HSE06 run on trigonal Mg3As2 finished: calculated least direct gap = 1.73 eV, calculated band gap with spin-orbit coupling = 1.51 eV; vs lab value: Mg3As2 (cubic, Ia-3): band gap 2.6 eV
HSE06+D3 run on orthorhombic Na2SiO3 (No. 36) finished: calculated least direct gap = 6.25 eV, density = 2.74 g/cm³, energy above competing phases = -49 meV/atom; vs lab value: density 2.61 g/cm³ (298 K)
HSE06 run on Sn4TeSe3 (Pm) finished: calculated least direct gap = 1.10 eV, calculated band gap with spin-orbit coupling = 0.69 eV
HSEsol run on monoclinic Cu2GeS3 finished: calculated least direct gap = 1.38 eV, calculated band gap with spin-orbit coupling = 1.38 eV, density = 4.56 g/cm³, energy above competing phases = -29 meV/atom; vs lab value: band gap 1.59 eV (exciton photoluminescence), density 4.36 g/cm³
HSE06 run on trigonal Ca2Bi2Te5 (No. 164) finished: calculated least direct gap = 1.31 eV, calculated band gap with spin-orbit coupling = 0.21 eV
HSE06 run on cubic Cs2LiScCl6 (No. 225) finished: calculated least direct gap = 5.38 eV
HSE06 run on ferroelectric KH2AsO4 finished: calculated least direct gap = 6.15 eV
HSE06 run on monoclinic Mg2CdTe3 (No. 9) finished: calculated least direct gap = 2.71 eV
HSE06 run on rhombohedral Ba4Mn3TiO12 (No. 166) finished: calculated least direct gap = 3.64 eV
HSE06 run on tetragonal In3AlP4 (No. 115) finished: calculated least direct gap = 1.89 eV, calculated band gap with spin-orbit coupling = 1.85 eV; vs lab value: In3AlP4 (alloy, P63mc): band gap 2.05 eV (nanostructure, 300 K, cathodoluminescence)
HSE06 run on rhombohedral MgCdTe2 (No. 160) finished: calculated least direct gap = 2.15 eV, calculated band gap with spin-orbit coupling = 1.86 eV
HSE06 run on monoclinic La2MgHfO6 (No. 14) finished: calculated least direct gap = 6.19 eV, density = 7.29 g/cm³, energy above competing phases = 14 meV/atom
r2SCAN run on Na5Hf2F13 (C2/m) finished: calculated least direct gap = 7.60 eV
r2SCAN run on tetragonal Gd2O2Te (No. 139) finished: calculated least direct gap = 2.05 eV, calculated band gap with spin-orbit coupling = 1.74 eV
HSE06 run on Bi2Ga4O9 (P21212) finished: calculated least direct gap = 4.23 eV; vs lab value: Bi2Ga4O9 (Pbam): band gap 2.75 eV (powder)
HSE06 run on Sc2GeO5 (C2/c) finished: calculated least direct gap = 6.16 eV
HSE06 run on orthorhombic CrSI (No. 59) finished: calculated least direct gap = 1.52 eV
HSE06 run on orthorhombic HfZr2O6 (No. 58) finished: calculated least direct gap = 5.35 eV, calculated band gap with spin-orbit coupling = 5.36 eV
HSE06 run on tetragonal LiGa3As2Te2 (No. 115) finished: calculated least direct gap = 1.40 eV
HSE06 run on inverse trirutile Cr2TeO6 finished: calculated least direct gap = 3.46 eV
r²SCANh run on wurtsalt ZnZrN2 (P3m1) finished: calculated least direct gap = 3.85 eV, calculated band gap with spin-orbit coupling = 3.17 eV, density = 6.27 g/cm³, energy above competing phases = -60 meV/atom
HSE06 run on zircon-type ScVO4 finished: calculated least direct gap = 4.16 eV; vs lab value: optical gap 3.49 eV (77 K, lowest band of the luminescence excitation spectrum)
HSE06 run on monoclinic Ga2Ge2O7 (No. 15) finished: calculated least direct gap = 4.72 eV, calculated band gap with spin-orbit coupling = 4.72 eV
HSE06+D3 run on AlSiCN (Pmn21) finished: calculated least direct gap = 4.85 eV, density = 3.33 g/cm³, energy above competing phases = 50 meV/atom